| compound | space group | system | observed | functional | remark | result |
|---|---|---|---|---|---|---|
| YScZn | P4/nmm | - | - | r²SCAN+rVV10 | - | cell volume per atom 23.2 A^3/atom |
| Ho5GaS4 | I4/m | - | - | DFT-r2SCAN | - | E_form -2.00 eV per atom |
| lithium hafnate | Cmmm | - | - | r²SCAN, harmonic | - | min. optical phonon freq. at Γ (DFT-r2SCAN, neg. if imag.) 217 1/cm; r2SCAN maximum zone-center phonon frequency without the nonanalytic correction 657 1/cm; ω_min at cell-doubling q-points (r2SCAN, negative if imaginary) 13 1/cm; softest unstable phonon frequency calculated with the r2SCAN functional (negative, or 0 if there is none) 0 1/cm; upper limit of the r2SCAN phonon spectrum 802 1/cm; mean phonon wavenumber at the r²SCAN level 368 1/cm |
| delafossite-type NdCuO2 | - | - | - | DFT-r2SCAN | - | E_form -2.45 eV per atom |
| Rh2ZrSi | Pnma | (201) surface | - | DFT-r2SCAN | - | E_vac − EF 4.04 eV |
| yttrium disulfide | C2/m | - | - | DFT-HSE06 | - | magnetic moment per atom 0.00 μB per atom |
| CuIn3Se5 | P1 | - | - | r²SCAN, from the elastic constants | - | polycrystalline P-wave velocity VP 3.27 km s⁻¹; transverse elastic wave velocity vt of the polycrystalline material 1.82 km s⁻¹; ΘD (elastic) 197 K |
| Ca5Sn3O | I4/mcm | - | - | DFT-r2SCAN | - | computed E_gap 0.00 eV |
| Sc2SnTe4 | C2/m | (40-1) surface | - | r²SCAN+rVV10 | - | surface energy 0.35 J m-2 |
| MgGeSb2 | I-42d | - | - | r²SCAN+rVV10 | - | shear modulus G 20 GPa; modulus of elasticity 53 GPa |
| zinc tungstate | P2/c | - | highest zone-centre phonon = 906.9 cm⁻¹ (Raman scattering) | DFT-HSE06 | without LO-TO splitting | top zone-centre optical mode 927 1/cm |
| Ba2MnTe3 | Pnma | - | - | r²SCAN+rVV10 | - | E_form -1.62 eV per atom |